Calculated properties

Calculations on SiGe (space group P3m1) (+2% isotropic strain within the (10-10) plane) with GFN1-xTB (tight binding) yield a V/N of 23.7 Å³ per atom. With PET-MAD-S 1.6 (machine-learned potential), we obtain for wurtzite InSb a V/N of 35.0 Å³ per atom. When InSb (F-43m) is measured, the volume is 34.12 Å³/atom (diffraction). Calculations on AlSb (space group Pa-3) with PBEsol yield an enthalpy of formation of -0.03 eV/atom. When AlSb (cubic, F-43m) is measured, the formation enthalpy is -50.2 kJ/mol (298 K). Calculations on ZrMo2Cr (space group P2/m) with SevenNet-0 (machine-learned potential) (remark: doubtful: it relaxed to a cell whose proportions differ from the given one's by over 8%) yield a lowest ω_opt(Γ) (< 0 if imaginary) of 92.65 1/cm.